Simulation summary

Task: estimate the PET-OMat-S (machine-learned potential) result for InAl$_2$N$_3$ (I$\bar{4}$m2) (at 20 GPa).
Answer: κ$_l$,avg (300 K) 106.3 W/(m·K), phonon thermal conductivity κ$_{ph}$ in the plane normal to c at room temperature 133.9 W/(m·K) and average κ$_L$ at room temperature (isotopically pure) 107.2 W/(m·K)

In experiments on ZnTe (F-43m), the thermal conductivity is 18 W/(m K) (300 K).
Q: What does PET-OMat-S (machine-learned potential) give for ZnTe?
A: The κ$_l$,avg (300 K) is 13.63 W/(m·K) and the average κ$_L$ at room temperature (isotopically pure) is 14.04 W/(m·K).